DFT results

r²SCAN+rVV10 run on FeSrCO2 (P4/mmm), -0.75% uniaxial strain along [001] finished: magnetization M = 0.4 μ_B/atom
DFT (PBE) run on CoIr3 (Cmmm), +1.5% biaxial strain in the (001) plane finished: magnetization M = 0.0 μ_B/atom
DFT (PBE) run on Sn5NiPt5 (P2_1/m) finished: magnetization M = 0.0 μ_B/atom
hybrid DFT (HSE06) run on NiAs-type ferrous oxide finished: magnetization M = 0.0 μ_B/atom
DFT (PBE) run on Cr3WO8 (Cmmm), +1.6% biaxial strain in the (001) plane, other dimensions held finished: magnetization M = 0.7 μ_B/atom
DFT (PBEsol) run on CoFe15 (Pm-3m), +1% uniaxial strain along [001] finished: magnetization M = 2.2 μ_B/atom
LAK run on TaFeCa2O6 (P4/mmm) finished: magnetization M = 0.5 μ_B/atom
DFT (PBEsol) run on FeScGe (P-62m) finished: magnetization M = 0.5 μ_B/atom
DFT (PBE) run on Ru2SrPbO6 (Fm-3m), at 6 GPa (remark: doubtful: the run may have ended in a false, metastable or unconverged electronic or spin state) finished: magnetization M = 0.0 μ_B/atom
DFT (PBE) run on Pd3Fe (C2/m), on the lattice of Ni3Fe finished: magnetization M = 0.9 μ_B/atom; vs experimental value: unstrained Pd3Fe (Pm-3m): saturation moment per atom 1.1 μB (magnetic induction)
DFT (r2SCAN) run on CsCeO2 (P4/mmm), -1% uniaxial strain along [001] finished: magnetization M = 0.2 μ_B/atom
DFT (LDA) run on IrCo2PdGe2 (P-6m2) finished: magnetization M = 0.3 μ_B/atom
DFT (PBEsol) run on cubic SrRuO3 (Pm-3m) finished: magnetization M = 0.3 μ_B/atom; vs experimental value: SrRuO3 (orthorhombic): saturation moment per atom 0.28 μB (low temperature)
DFT (r2SCAN) run on TiVO4 (P21/c) finished: magnetization M = 0.2 μ_B/atom
DFT (PBE) run on Ti2MoHfO8 (P422) finished: magnetization M = 0.2 μ_B/atom
DFT (PBE) run on lithium ferrophosphate (I-4), spins ferromagnetic finished: magnetization M = 0.6 μ_B/atom; vs experimental value: LiFePO4 (orthorhombic olivine, Pnma): saturation moment per atom 0.6286 μB (single crystal, in a saturating field, 5 K, pulsed-field magnetization)
DFT (PBE) run on Fe (I4/mmm), -3.6% biaxial strain in the (110) plane finished: magnetization M = 0.0 μ_B/atom; vs experimental value: Fe (bct, I4/mmm): saturation moment per atom 2.2 μB (40 K, 0.8 nm film on MgO(001), Au capped, polarised neutron reflection)
DFT (r2SCAN) run on Cu2Co (I4/mmm), +2% biaxial strain in the (110) plane finished: magnetization M = 0.6 μ_B/atom
DFT (PBE) run on ZnNi3La3 (Cmcm) finished: magnetization M = 0.0 μ_B/atom
DFT (LDA) run on InErLi2 (Fm-3m) finished: magnetization M = 0.6 μ_B/atom
HSEsol run on WVS3Te (P3m1) finished: magnetization M = 0.2 μ_B/atom
DFT (LDA) run on Mn4Se3Te (Pmm2), -3.6% uniaxial strain along [100] finished: magnetization M = 0.0 μ_B/atom
DFT (r2SCAN) run on CaNiSi2O6 (C2/c), -2% uniaxial strain along [001] finished: magnetization M = 0.2 μ_B/atom
DFT (r2SCAN) run on Ni5Lu (P6/mmm), +2.4% biaxial strain in the (11-20) plane finished: magnetization M = 0.3 μ_B/atom
DFT (PBEsol) run on IrCo6 (Cmcm) finished: magnetization M = 1.5 μ_B/atom
vdW-DF-cx run on Pt2VSe4Te2 (P-3m1), at 4 GPa finished: magnetization M = 0.2 μ_B/atom
DFT (r2SCAN) run on ZnNi7O8 (Amm2) finished: magnetization M = 0.1 μ_B/atom
DFT (PBEsol) run on NiCoO3 (R-3) finished: magnetization M = 0.2 μ_B/atom
DFT (PBE) run on Co3Ni4Cu (P4mm), +2% uniaxial strain along [100] finished: magnetization M = 0.9 μ_B/atom
DFT (PBEsol) run on CrZrHfN3 (P3m1), -0.75% uniaxial strain along [1-100] finished: magnetization M = 0.0 μ_B/atom
DFT (PBEsol) run on Pt2Fe (I4/mmm) finished: magnetization M = 1.2 μ_B/atom
DFT (PBEsol) run on Fe5Mn3 (Cmm2), at 12 GPa finished: magnetization M = 1.5 μ_B/atom